revPBE+D3 predicts that LiMgVO₄ (space group Cmcm) has a V/N of 11 Å³ per atom. Experimentally, it has a volume of 10.80 Å³/atom (293 K, diffraction). DFT (LDA) gives Ca2N (space group R-3m) a unit cell dimension a of 3.507 Å and a unit-cell parameter c of 18.766 Å. In experiments on Ca2N (R-3m), a = 3.624, c = 19.1 Å (powder diffraction). DFT-PBE gives potassium chloride a unit cell dimension a of 6.378 Å. Experimentally, it has a = 6.3 Å (fcc). vdW-DF3-opt2 gives lead metasilicate (space group P2/c) a theoretical direct band gap of 3.04 eV. DFT-PBE predicts that rock-salt europium sulfide has a V/N of 25 Å³ per atom. In experiments on it, the volume is 26.58 Å³/atom (diffraction). r2SCAN+D3 predicts that Hf₃Si₂ (space group P4/mbm) has a formation energy of -0.9 eV per atom. RPBE predicts that NaV2O4 (space group C2/c) has a spin moment per V atom of 1.16 Bohr magnetons. r2SCANh gives zinc-blende GaP (space group F-43m) a theoretical E_g of 2.3 eV. In the lab, it shows a band gap of 2.35 eV (an indirect gap, at 1.3 K). DFT-PBE predicts that chromium(II) orthosilicate (space group Fddd) has a formation energy of -1.9 eV per atom. vdW-DF3-opt2 predicts that alpha-ThSi2-type lanthanum disilicide (space group I4₁/amd) has a unit cell dimension a of 4.310 Å and a unit-cell parameter c of 13.865 Å. In the lab, it shows a = 4.31 Å. PBE+D3 predicts that La₂ZrS₅ (space group Pnma) has a formation energy of -2.1 eV per atom. rev-vdW-DF2 predicts that spinel sodium molybdate has a unit cell dimension a of 9.118 Å. Experimentally, it has a = 9.109 Å (298 K, time-of-flight neutron powder diffraction). DFT-HSE06 gives iridium triarsenide (space group Im3̄) a theoretical E_g of 0.8 eV. DFT-r2SCAN gives strontium indate (space group Pnma) a crystal cohesive energy of 4.79 eV per atom. r2SCAN0 gives KInS₂ (space group C2/c) a theoretical E_g of 4.2 eV. HSE06+D3 gives TaFe₂ (space group P6₃/mmc) a unit cell dimension a of 4.881 Å and a unit-cell parameter c of 7.919 Å. When TaFe2 (P63/mmc) is measured, a = 4.81, c = 7.86 Å (C14). MS2 gives Ti₃GeC₂ MAX phase a total magnetic moment per atom of 0.0 Bohr magnetons per atom. PBE0 gives hexagonal Sc₃In a formation energy of -0.3 eV per atom. r2SCAN+rVV10 predicts that Cu2ZnSnSe4 (space group I-42m) has a unit cell dimension a of 5.662 Å and a unit-cell parameter c of 11.362 Å. As measured, it has a = 5.681, c = 11.34 Å (stannite, 300 K). DFT-r2SCAN predicts that Pb₃BiV₃O₁₂ (space group Cc) has a crystal cohesive energy of 5.18 eV per atom. OFR2 gives HfRh (space group Pm3̄m) a formation energy of -0.8 eV per atom. In experiments on it, the formation enthalpy is -191.6 kJ/mol (experimental value quoted from Topor and Kleppa). optB88-vdW predicts that FeB-type lanthanum monosilicide (space group Pnma) has a V/N of 26 Å³ per atom. In the lab, LaSi (Pnma) shows a volume of 25.16 Å³/atom (diffraction). optB86b-vdW gives zinc-blende CdS (space group F-43m) a bulk modulus of 59 GPa. Experiment gives CdS (wurtzite, P63mc) a bulk modulus of 62.7 GPa. HSE06+D3 predicts that antifluorite magnesium germanide (space group Fm3̄m) has a theoretical E_g of 0.5 eV. As measured, it has a band gap of 0.54 eV (antifluorite, 298 K). diffusion Monte Carlo predicts that aragonite-type strontium carbonate (at the r2SCAN geometry) has a crystal cohesive energy of 6.00 eV per atom. vdW-DF3-opt2 predicts that Ta4AlC3 (space group P63/mmc) has a shear modulus of a randomly oriented polycrystal of 152 GPa, an isotropic Young's modulus of 378 GPa, an isotropic transverse contraction ratio of 0.243, a C11 of 465 GPa, a C12 of 137 GPa and a C13 of 146 GPa. As measured, it has a shear modulus of 132 GPa (β, 413 MAX phase), a Young's modulus of 324 GPa (β, 413 MAX phase) and a Poisson's ratio of 0.23 (β). DFT-PBE predicts that BaCuB₂O₅ (space group C2) has a formation energy of -2.2 eV per atom. PBE0 predicts that C14 Laves phase NbFe₂ (space group P6₃/mmc) has a total magnetic moment per atom of 1.6 Bohr magnetons per atom. DFT-PBE gives LuCo₃B₂ (space group P6/mmm) a total magnetic moment per atom of 0.0 Bohr magnetons per atom. revTPSS predicts that bixbyite-type thulium(III) sulfide has a formation energy of -2.1 eV per atom. optB86b-vdW predicts that huanzalaite (magnesium tungstate) has a C33 of 280 GPa, a C44 of 75.6 GPa and a C66 of 45.4 GPa. r2SCANh gives orthorhombic PdS2 (space group Pbca) (on the r2SCAN structure) a theoretical E_g of 1.0 eV. In experiments on PdS2 (Pbca), the band gap is 0.7 eV.